inverse spinel NiMn2O4 (space group P4122, no. 91), gap: HSE06, wavelength: 589, thickness: 500
functional: r²SCAN+U with independent particles and HSE06's gap, at long wavelengths
long-wavelength refractive index (IPA): 2.48
Δn(ω→0) in the IPA: 0.029

CuAsTe (space group C2/c, no. 15), temperature: 300
functional: Boltzmann equation in r²SCAN+rVV10
direction-averaged lattice contribution to the thermal conductivity at 300 K from Boltzmann transport theory at the r2SCAN level: 0.93 W/(m·K)
lattice contribution to the thermal conductivity along the least conducting axis at 300 K, calculated by solving the BTE with the r²SCAN functional: 0.49 W/(m·K)
ratio of largest to smallest principal lattice thermal conductivity at 300 K from the phonon Boltzmann equation at the r²SCAN level: 2.65
mean phonon Γ/ω at 300 K (r2SCAN BTE): 3.88 %
coherence fraction κ_C/(κ_P + κ_C) at 300 K from r2SCAN BTE calculations: 15.37 %

CuSn2S4 (space group Fd-3m, no. 227)
functional: r²SCAN+rVV10
ΔR between polarizations at 555 nm: 0 points

K6Ni3Si46 (space group Pm-3, no. 200), spin-paired calculation
functional: HSE06
mean atomic volume: 19.7 Å3/atom

NaTiWCo2As3 (space group P3m1, no. 156)
functional: r2SCAN
rigidity modulus: 45 GPa
tensile modulus: 114 GPa

Fe2Co3Al (space group Cmmm)
functional: r2SCAN
mass density: 7.64 g cm⁻³
energy above the convex hull of competing phases: 16 meV atom⁻¹
E_coh: 4.84 eV per atom
electronic DOS g(E_F): 0.17 per eV per atom

La3RhO7 (space group Cmcm)
functional: an independent-particle absorption spectrum (r²SCAN, shifted to HSE06's gap)
Δn(ω→0) in the IPA: 0.127
polarization anisotropy of the absorption onset: 0.03 eV
long-wavelength refractive index (IPA): 2.67
electronic contribution to the relative permittivity at the independent-particle level: 7.15
maximum theoretical power conversion efficiency (PCE) of a solar absorber layer 50 nm thick: 14.6 %
computed absorption onset offset E_onset − E_g: 0.26 eV

Cd2Sn2Sb3P (space group C2, no. 5)
functional: r²SCAN+rVV10
rigidity modulus: 22 GPa
tensile modulus: 58 GPa

SiAs12O20 (space group I-4, no. 82)
functional: HSEsol
computed E_g: 4.70 eV

Cs8Zn3BeTi4O16 (space group Pm, no. 6)
functional: r2SCAN
mass density: 4.55 g cm⁻³
energy above the convex hull of competing phases: 21 meV atom⁻¹
E_coh: 4.87 eV per atom

ScOF (space group R-3m)
functional: r2SCAN
mean atomic volume: 10.8 Å3/atom
observed: ScOF (P21/c): volume 11.46 Å³/atom (diffraction)

NaSc2B2O2 (space group R-3m, no. 166)
functional: r2SCAN
incompressibility: 139 GPa